First-principles data

1. EuOBr (space group P4/nmm, no. 129): r2SCAN+rVV10 volume 20.4 Å³ per atom; vs observed: volume 20.57 Å³/atom (diffraction)
2. NaLi<sub>7</sub>F<sub>8</sub> (space group Fm-3m, no. 225): HSE volume 8.7 Å³ per atom
3. Li3Sr4Ag (space group Im-3m): GGA-PBE volume 35.1 Å³ per atom
4. TlOCl (space group R-3m, no. 166): optB86b-vdW volume 19.2 Å³ per atom
5. Ba<sub>2</sub>LaNbO<sub>6</sub> (space group I4/m, no. 87): HSE volume 16.0 Å³ per atom; vs observed: Ba2LaNbO6 (C2/m): volume 15.61 Å³/atom (300 K, diffraction)
6. InGaF<sub>6</sub> (space group R-3, no. 148): r²SCAN volume 13.0 Å³ per atom
7. CsHoTe<sub>2</sub> (space group I-42d, no. 122): GGA-PBE volume 51.9 Å³ per atom
8. CrTi<sub>2</sub>O<sub>5</sub> (space group Cmmm, no. 65): r2SCAN+U volume 12.7 Å³ per atom; vs observed: CrTi2O5 (C2/c): volume 10.37 Å³/atom (diffraction)
9. BaZnSi (space group I41md): GGA-PBE volume 26.8 Å³ per atom; vs observed: BaZnSi (P63/mmc): volume 26.90 Å³/atom (diffraction)
10. Li<sub>2</sub>Cu<sub>2</sub>O<sub>3</sub> (space group P4/mmm, no. 123): r²SCAN volume 8.9 Å³ per atom
11. TiCu<sub>2</sub> (space group Cmcm, no. 63): r²SCAN volume 13.1 Å³ per atom
12. RbFe(SO4)2 (space group P-3): r²SCAN volume 14.2 Å³ per atom
13. Li5GeP3 (space group C2/m): r2SCAN+rVV10 volume 16.5 Å³ per atom
14. Li<sub>3</sub>LuO<sub>3</sub> (space group P-31m, no. 162): HSE volume 10.4 Å³ per atom
15. Rb<sub>2</sub>TeI<sub>6</sub> (space group Fm-3m, no. 225): r2SCAN+rVV10 volume 43.1 Å³ per atom
16. YNiSi (space group P-6m2, no. 187): r²SCAN volume 18.2 Å³ per atom
17. Mn<sub>2</sub>FeCl<sub>6</sub> (space group P4<sub>2</sub>/mnm, no. 136): PBE+U volume 23.4 Å³ per atom
18. YTeBr (space group Pmmn, no. 59): r2SCAN+D4 volume 35.2 Å³ per atom
19. YB<sub>3</sub>O<sub>6</sub> (space group C2, no. 5): HSE volume 12.4 Å³ per atom
20. CaMn<sub>2</sub>OsO<sub>6</sub> (space group P1, no. 1): r²SCAN volume 11.5 Å³ per atom
21. IrSbP (space group P2<sub>1</sub>2<sub>1</sub>2, no. 18): r2SCAN+rVV10 volume 18.5 Å³ per atom
22. KCo3GeAs2 (space group Fmmm): r²SCAN volume 20.7 Å³ per atom
23. Co<sub>2</sub>TeO<sub>6</sub> (space group P2<sub>1</sub>2<sub>1</sub>2, no. 18): r²SCAN volume 10.0 Å³ per atom
24. Cu<sub>2</sub>IrO<sub>3</sub> (space group C2/m, no. 12): r²SCAN volume 11.8 Å³ per atom
25. Co<sub>3</sub>O<sub>2</sub>(BO<sub>3</sub>) (space group P2/m, no. 10): r2SCAN+U volume 9.2 Å³ per atom; vs observed: Co3O2(BO3) (Pbam): volume 9.17 Å³/atom (diffraction)
26. TlCrTe<sub>2</sub> (space group P-3m1, no. 164): r²SCAN volume 29.1 Å³ per atom
27. NaLiMn3S4 (space group Fmm2): r²SCAN volume 21.8 Å³ per atom
28. NbSe<sub>2</sub>Cl<sub>2</sub> (space group C2/m, no. 12): r²SCAN volume 25.0 Å³ per atom; vs observed: NbSe2Cl2 (P-1): volume 23.68 Å³/atom (diffraction)
29. LuIr<sub>4</sub>B<sub>4</sub> (space group P4<sub>2</sub>/nmc, no. 137): r²SCAN volume 11.8 Å³ per atom
30. CsCoPdF<sub>5</sub> (space group Imma, no. 74): r2SCAN+rVV10 volume 15.8 Å³ per atom
31. LuTaIr<sub>2</sub> (space group Fm-3m, no. 225): r²SCAN volume 17.3 Å³ per atom
32. SiCH₆Br₂ (space group Cm, No. 8): r2SCAN+D4 volume 15.4 Å³ per atom